{"compound": "C22H18B2", "space_group": "P21/c", "system": "at 8 GPa", "method": "PET-OMat-S+D3(BJ) (machine-learned potential)", "volume [Å³ per atom]": 7.0, "expt.": "C22H18B2 (P21/c) at ambient pressure: volume 9.31 Å³/atom (108 K, diffraction)"}
{"compound": "orthorhombic Ga5N3Se3", "space_group": "Pmm2", "method": "r2SCAN", "density [g/cm³]": 5.813, "mean distance to the nearest neighbour [Å]": 2.091, "lattice constant a [Å]": 3.448, "lattice constant b [Å]": 10.69, "lattice constant c [Å]": 4.864, "mean distance from the N site to its 4 nearest neighbours [Å]": 2.020}
{"compound": "monoclinic C2N2O6S2", "space_group": "C2/c", "system": "at 6 GPa", "method": "optB88-vdW", "remark": "doubtful", "hole mass (harmonic mean over directions) [m_e]": 4.313}
{"compound": "Sc3RuGa3Ge2", "space_group": "P-62m", "method": "r2SCAN", "density of states within about 0.2 eV of the Fermi level [states/eV per atom]": 0.246}
{"compound": "Ga5AlP2As4", "space_group": "Pmm2", "method": "PET-MAD-S 1.6 (machine-learned potential)", "remark": "without LO-TO splitting", "top optical phonon [cm⁻¹]": 396}
{"compound": "trigonal Ru2CeMgP2", "space_group": "P-3m1", "method": "HSE06", "energy of formation [eV per atom]": -0.90}
{"compound": "orthorhombic Na3PTe4", "space_group": "Pmn2_1", "method": "PBEsol+D3(BJ)", "calculated smallest direct gap [eV]": 1.118}
{"compound": "Ni2Co3Ga", "space_group": "Cmmm", "method": "PBEsol+DMFT", "largest lasting moment of a d shell in the paramagnet [μB]": 0.901, "largest instantaneous moment of a d shell [μB]": 1.615, "mass enhancement of the quasiparticles": 2.379}